DFT results

[GGA-PBEsol] tetragonal Mo3Ta (P4/nmm): calculated E_gap = 0.00 eV
[HSE03] monoclinic Tl3Na2Br5 (C2/m), (100) surface, 12.7 Å slab: calculated E_gap = 3.45 eV
[HSE12] monoclinic IrTi4Zr (C2/m): calculated E_gap = 0.00 eV
[GGA-PBEsol] rhombohedral CuCoLa2O6 (R-3), (11-20) surface, 8.2 Å slab: calculated E_gap = 0.00 eV
[HSE] monoclinic PtRuTa2 (C2/m), (001) surface, 4.8 Å slab: calculated E_gap = 0.00 eV
[HSE] orthorhombic RhZr3N (Cmcm): calculated E_gap = 0.00 eV
[r²SCAN] LaCO (C2/m), (010) surface, 5.9 Å film: calculated E_gap = 3.12 eV
[HISS+SOC] monoclinic Bi3Sc6Te2S (C2/m): calculated E_gap = 0.00 eV
[GGA-PBEsol] K5AuP2 (R-3m), (11-20) surface, 8.3 Å film: calculated E_gap = 0.00 eV
[HSE] MgSiPAs (Cc), (010) surface, 8.3 Å film: calculated E_gap = 1.54 eV
[HSE] orthorhombic Al8Ir2W (Immm): calculated E_gap = 0.00 eV
[HSE] hexagonal InAu2Ca (P63/mmc), (10-10) surface, 12.2 Å slab: calculated E_gap = 0.00 eV
[GGA-PBEsol] PdAg5Sn2 (P3m1), (11-20) surface, 4.6 Å film: calculated E_gap = 0.00 eV
[HISS] tetragonal ZnAcPO (P4/nmm), (100) surface, 14.3 Å slab: calculated E_gap = 1.93 eV
[HSE] monoclinic Ni2CoTiSi2 (P21/m): calculated E_gap = 0.00 eV
[LDA] InGaSb2 (Pmc21): calculated E_gap = 0.00 eV [experiment: Ga0.5In0.5Sb (alloy, F-43m): band gap 0.43 eV]
[HISS] AlSnS2 (R-3m), (11-20) surface, 5.2 Å film: calculated E_gap = 0.00 eV
[HSE] orthorhombic Pt2LaGe (Pnma), (100) surface, 11.4 Å slab: calculated E_gap = 0.00 eV
[PBE0] monoclinic Al4In2P3As3 (Cm): calculated E_gap = 2.63 eV
[HSE] tetragonal HfGeTe (P4/nmm), (100) surface, 3.8 Å slab: calculated E_gap = 0.00 eV
[GLLB-SC] cubic CaSrSi (F-43m): calculated E_gap = 1.44 eV
[rev-vdW-DF2] TaMo3S4Se4 (Pm), sheet, 1 layer: calculated E_gap = 0.00 eV
[HSE] orthorhombic Na2RbH3 (Immm), (100) surface, 7.6 Å slab: calculated E_gap = 3.60 eV
[GGA-PBEsol] orthorhombic Al2Au2U (Cmme) (remark: not the ground state): calculated E_gap = 0.00 eV
[TPSSh] calcite LuBO3 (R-3c): calculated E_gap = 6.23 eV
[SG4] tetragonal Cu2Pd3 (P4/mmm): calculated E_gap = 0.00 eV
[HISS] iridium monoboride (IrB), (11-20)-oriented film, thickness ~14 Å, Ru replacing the outermost Ir atoms: calculated E_gap = 0.00 eV
[GGA-PBEsol] hexagonal VHf6As2 (P-62m), (10-10) surface, 19.1 Å slab: calculated E_gap = 0.00 eV
[HSE12s] orthorhombic copper germanium sulfide (Cu2GeS3) (Fdd2), (010) surface, 5.6 Å slab: calculated E_gap = 0.72 eV [experiment: bulk Cu2GeS3 (Cc): band gap 1.65 eV (powder, 295 K, quantum-efficiency edge)]
[HSE] Mo4Rh8Co3Ni (Cm): calculated E_gap = 0.00 eV
[GGA-PBEsol] BaYCo4P4 (P4/mmm): calculated E_gap = 0.00 eV
[HSEsol] cubic Pt2YCa (Fm-3m), (110) surface, 4.9 Å slab: calculated E_gap = 0.00 eV